DFT results

According to optB88-vdW, Na6 Si1 Te1 [P-6m2, No. 187] (remark: doubtful: the cell isn't fully relaxed) has a mean atomic volume of 28.6 Å³/atom.
According to PET-OMAD-S+D3(BJ) (machine-learned potential), Ta3N5 (tritantalum pentanitride) [Imm2, No. 44] has a mean atomic volume of 11.1 Å³/atom. In the lab, Ta3N5 (Cmcm) shows a volume of 12.73 Å³/atom (diffraction).
At the PBEsol level, In2 Pt3 [P63/mmc, No. 194] (-1.5% uniaxial deformation along [0001]) shows a mean atomic volume of 18.4 Å³/atom.
At the r2SCAN level, C4 Hf1 Si3 [P3m1, No. 156] shows a mean atomic volume of 11.6 Å³/atom.
At the PBEsol level, zinc-blende GaP [F-43m] shows a mean atomic volume of 20.6 Å³/atom. Experiment gives it a volume of 20.24 Å³/atom (diffraction).
According to MACE-MPA-0 (machine-learned potential), Pb2ZrTiO6 (lead zirconate titanate 50/50) [Amm2, No. 38] (ε_biax = +1.5% in the (001) plane) has a mean atomic volume of 14.6 Å³/atom.
According to vdW-DF-cx, Mo1 S1 Te1 [R3m, No. 160] (ε_biax = -1.2% in the (0001) plane) has a mean atomic volume of 20.9 Å³/atom.
According to r2SCAN, Cu3 La1 Pt2 [P6/mmm, No. 191] (-0.8% uniaxial deformation along [1-100]) has a mean atomic volume of 16.8 Å³/atom.
At the rSCAN level, α-tungsten silicide (-2.25% uniaxial deformation along [100]) shows a mean atomic volume of 13.2 Å³/atom. In experiments on unstrained WSi2 (I4/mmm), the volume is 13.48 Å³/atom (diffraction).
At the PBEsol level, AuCu4In3 [P-6m2] shows a mean atomic volume of 17.1 Å³/atom.
According to PET-MAD-S 1.6 (machine-learned potential), Mg1 O2 Zn1 [P3m1, No. 156] has a mean atomic volume of 11.8 Å³/atom.
At the PBEsol level, BaB12Si [P4/mmm] shows a mean atomic volume of 10.5 Å³/atom.
According to rev-vdW-DF2, PdReSe2Te2 [Pm] has a mean atomic volume of 22.7 Å³/atom.
According to PBEsol, Cd4 Mg3 Se1 Te6 [Cm, No. 8] has a mean atomic volume of 32.9 Å³/atom.
According to PBE+D3, Cd2 S1 Se1 [P4/mmm, No. 123] (pressure: 2 GPa) has a mean atomic volume of 21.1 Å³/atom.
At the PBE+D3(BJ) level, Mo1 Re1 Se8 W2 [P3m1, No. 156] (-2% uniaxial deformation along [1-100]) shows a mean atomic volume of 19.4 Å³/atom.